Simulation summary

| Crystal | Space group | Case | Theory | Result | experiment |
|---|---|---|---|---|---|
| NaSnTa₂S₄ | R3̄m | wavelength: 633, thickness: 10 | r2SCAN, for the best-conducting or the mean polarisation | energy of the first plasmon for the polarisation of highest conductivity or averaged over polarisations 20.09 eV | - |
| Ba2TiSnO6 | P4mm | - | r2SCAN | atomic volume 13.6 Å³/atom | - |
| WOI₃ | Immm | - | r2SCAN | optical dielectric constant 10.14 | - |
| PtGe₂ | Pa3̄ | - | PBE | heat of formation -0.26 eV/atom | - |
| TlAgTa₂O₆ | Imm2 | - | r2SCAN | heat of formation -2.33 eV/atom | - |
| SnSO4 | Pnma | scheme: MBD-FI, parts: layers | HSE06+MBD-FI (on r2SCAN+rVV10's structures) | interlayer binding energy (HSE06+MBD-FI) 35.9 meV/Å² | - |
| Ti2O3(C2O4) | C2/m | - | r2SCAN+D4 | lowest optical phonon frequency -70 cm^-1; wavenumber of the highest vibrational mode at the Brillouin zone center with TO–LO splitting 1780 cm^-1 | - |
| ScOBr | P4/nmm | - | r2SCAN, of the electrons alone, at long wavelengths | optical refractive index 2.064; double refraction 0.286 | - |
| Ba₂LaNbO₆ | C2/m | - | r2SCAN | optical dielectric constant 4.49; min. optical phonon freq. (Γ point) 64 cm^-1; wavenumber of the highest vibrational mode at the Brillouin zone center with TO–LO splitting 763 cm^-1; average polar-mode frequency ⟨ω⟩ 118 cm^-1 | - |
| BaGaSi | P6̄m2 | - | r2SCAN | atomic volume 26.7 Å³/atom | - |
| ThAl₂C₂ | P6₃/mmc | - | vdW-DF3-opt2 | atomic volume 13.8 Å³/atom | - |
| KBiO3 | Cmcm | - | r2SCAN | net magnetic moment μ 0.00 Bohr magnetons per atom | - |
| Sn₃NBr₃ | P6̄ | - | r2SCAN+rVV10 | atomic volume 31.3 Å³/atom | - |
| Ba₃SiO | P6₃/mmc | - | HSE06 | computed energy band gap 0.46 eV | Ba3SiO (orthorhombic inverse perovskite, Pnma): band gap 0.62 eV (ceramic, 300 K, diffuse reflectance) |
| LaMg₂Al | F4̄3m | - | PBEsol with the coupling to phonons | γ 3.69 mJ/(mol K²) | - |
| LuCuS2 | P3m1 | - | r2SCAN | crystallographic density Dx 6.48 g/cc; decomposition energy ΔEd (compound minus competing phases) -19 meV/atom; cohesive energy Ec 5.09 eV/atom | - |